First-principles data

With Boltzmann equation in r2SCAN+rVV10, we obtain for NdPdBr (P-3m1) a relative coherence contribution to the lattice thermal conductivity at 300 K (BTE, r2SCAN) of 8.00 %, a κL,max/κL,min (r2SCAN+vdW, 300 K) of 3.43, a lowest directional κL at 300 K (r2SCAN, phonon BTE) of 0.56 W/m-K, an average frequency-normalised phonon broadening at 300 K from r2SCAN including dispersion interactions of 3.0 % and a directionally averaged lattice thermal conductivity κL at 300 K from the r2SCAN phonon BTE of 1.46 W/m-K.
With an optimally tuned hybrid (PBE-based), we obtain for monoclinic (C₄H₃O₂N₂F)(C₂H₃OF₃) (P2₁) a min. direct gap minus Eg (optimally tuned hybrid DFT) of 0.00 eV, a tuned short-range Hartree–Fock exchange fraction of 42.3 % and a spread Ω of the Wannier function used in the optimal tuning of 4.58 Å².
Calculations on orthorhombic Bi₂FeS₄ (Pnma) with DFT-r2SCAN yield a volume per atom of 23 Å3/atom.
With B3LYP, we obtain for trigonal Ti₂SnO₆ (P3̄1m) a magnetic moment of 0.0 μ_B/atom.
With fully quasi-harmonic phonons in HSE06 (with r2SCAN's k-mesh correction), we obtain for monoclinic HfZr₂C₂ (C2/m) a directionally averaged coefficient of linear thermal expansion at 300 K from HSE06 within the full quasiharmonic approximation of 5.2 ppm/K.
With G0W0@r2SCAN, we obtain for L12-ordered Cu₃Ag an inelastic lifetime τ of 2 eV electrons in the G0W0 approximation of 13.4 fs, a single-shot GW inelastic MFP of excited electrons at 2 eV of 19.4 nm, a single-shot GW inelastic MFP of excited electrons at 5 eV of 3.2 nm, a τh at 2 eV (G₀W₀) of 22.8 fs and an inelastic mean free path (IMFP) of 2 eV holes from G₀W₀ of 3.6 nm.
Calculations on tetragonal K₂ZnGeTe₄ (I4̄2m) with MPB, on r2SCAN with the gap of HSE06 (remark: the shortest wavelength that was tried) yield a minimum wavelength for anomalous GVD in a waveguide of 1238 nm.
Calculations on cubic TaW (Fd3̄m) with DFT-r2SCAN yield a bulk elastic modulus of 259 GPa.
Calculations on Sr2ZnUO6 (P21/c) with DFT-HSE06 yield a theoretical smallest direct band-gap energy Eg,dir of 3.66 eV.
Calculations on hexagonal niobium monosulfide (P6̄m2) with DFT-r2SCAN yield a magnetic moment of 0.0 μ_B/atom.
With DFT-PBEsol, we obtain for trigonal YHf₂N₃ (P3̄m1) a ρel-ph (T = 300 K, lowest-resistivity direction) of 12.54 micro-ohm cm, a ratio of the largest to the smallest principal resistivity of 1.01, a ρph(77 K) from Ziman's resistivity formula of 1.22 micro-ohm cm, a relative temperature coefficient of the electron-phonon resistivity, d(ln ρ)/dT, at 300 K of 0.444 % per K, a Drude relaxation time at 300 K of 8.2 fs and a Drude plasma frequency ωp from PBEsol of 6.88 eV.
Calculations on Ba(OH)I (Pnma) with DFT-r2SCAN yield a bulk elastic modulus of 22 GPa.
Calculations on hexagonal Zn₂Ti₃O₈ (P6₃mc) with r2SCAN+U yield a formation enthalpy of -2.8 eV/atom.
With r2SCAN+rVV10, we obtain for the (101̄) monoclinic C₆O₃N₆ surface (P2₁) a surface energy γ of 0.1 J/m².
With linear response in r2SCAN, we obtain for orthorhombic dimolybdenum carbide (Pbcn) a dimensionless e-ph coupling constant of 0.69. As measured, Mo2C (Pbcn) has an electron–phonon coupling constant of 0.51 (polycrystal, by McMillan's formula, inverted McMillan formula).
Calculations on orthorhombic Hf₃GaC (Cmcm) with the Boltzmann equation for a metal (r2SCAN, scaled by Ziman's formula, with PBEsol's spin-orbit correction) yield an electrical resistivity due to phonon scattering at 77 K in the Ziman approximation, using r2SCAN with any correction for spin-orbit interaction of 4.87 micro-ohm cm.